DFT results

Q: What does rSCAN give for MnCu2Ga in Fm-3m (started as Fm-3m)?
A: The net magnetic moment is 0.96 μB per atom.

Q: What does DFT-r2SCAN give for LiCa2RuO6 in I4/m (+1.6% uniaxial strain along [110])?
A: The net magnetic moment is 0.10 μB per atom.

Q: What does DFT-r2SCAN give for cubic VNi7 in Fm-3m ((001) biaxial strain, ε_∥ = +3%, ε_⊥ = 0) (remark: doubtful)?
A: The net magnetic moment is 0.30 μB per atom.

Task: estimate the DFT-PBEsol result for cubic LuCr4Cu3O12 in Im-3.
Answer: net magnetic moment 0.30 μB per atom

Q: What does N12 give for tetragonal LiSr2RuO6 in I4/m?
A: The net magnetic moment is 0.06 μB per atom.

Task: estimate the DFT-PBEsol result for MnFe3CoNi in Pm (on the lattice of MnFe3PdNi).
Answer: net magnetic moment 1.89 μB per atom

Task: estimate the PBEsol+SOC result for rhombohedral Sc3Fe2Co6Ni in R-3m.
Answer: net magnetic moment 0.95 μB per atom

Task: estimate the DFT-r2SCAN result for trigonal Cs2MoI3Br3 in P-3m1 ((0001) biaxial strain, ε_∥ = +2%, ε_⊥ = 0).
Answer: net magnetic moment 0.22 μB per atom

Task: estimate the HSE06+D3 result for O in P42/mnm (at 3 GPa).
Answer: net magnetic moment 1.00 μB per atom

Task: estimate the LDA (VWN) result for tetragonal KMnAs in P4/nmm (remark: not the ground state).
Answer: net magnetic moment 0.59 μB per atom

Task: estimate the DFT-PBEsol result for tetragonal MnCo3Ni12 in P4/mmm.
Answer: net magnetic moment 1.01 μB per atom

Task: estimate the DFT (LDA) result for tetragonal FeIr4Zn2Sn in P4/mmm.
Answer: net magnetic moment 0.53 μB per atom

Q: What does DFT-PBEsol give for tetragonal Ta3WFe2 in P4/mmm?
A: The net magnetic moment is 0.22 μB per atom.

Task: estimate the DFT (LDA) result for tetragonal FePt2Zn in P4/mmm.
Answer: net magnetic moment 0.84 μB per atom

Task: estimate the DFT (LDA) result for TaMnPd2 in I4/mmm (remark: not the ground state).
Answer: net magnetic moment 0.60 μB per atom

Q: What does DFT-HSE06 give for tetragonal NiIn2S4 in I-4?
A: The net magnetic moment is 0.29 μB per atom.

Q: What does DFT (LDA) give for hexagonal VInO3 in P63/mmc (in the unit cell of VGaO3)?
A: The net magnetic moment is 0.40 μB per atom.

Task: estimate the DFT-PBEsol result for tetragonal Ti6Fe2Co3Ir in I4mm (biaxial ε_∥ = -1.5%, (110) plane).
Answer: net magnetic moment 0.22 μB per atom

Task: estimate the HSE12s result for orthorhombic MnFe2CoNi in Fmm2 (uniaxial strain ∥ [010]: -1%).
Answer: net magnetic moment 2.49 μB per atom

Task: estimate the LAK result for trigonal Ba2CoZnO2S2 in P3m1.
Answer: net magnetic moment 0.38 μB per atom

Task: estimate the DFT-r2SCAN result for VReFe4 in F-43m.
Answer: net magnetic moment 1.71 μB per atom

Task: estimate the LDA (VWN) result for Mn5Pt in Cmmm (+3.38% shear strain between [001] and [100]).
Answer: net magnetic moment 0.00 μB per atom

Q: What does PBEsol+SOC give for cubic TiRhCoCu in F-43m?
A: The net magnetic moment is 0.13 μB per atom.

Task: estimate the DFT-r2SCAN result for L10 NiFe in P4/mmm.
Answer: net magnetic moment 1.76 μB per atom
Experimentally, Fe0.5Ni0.5 (alloy, Fm-3m) has a saturation moment per atom of 1.65 μB (magnetisation).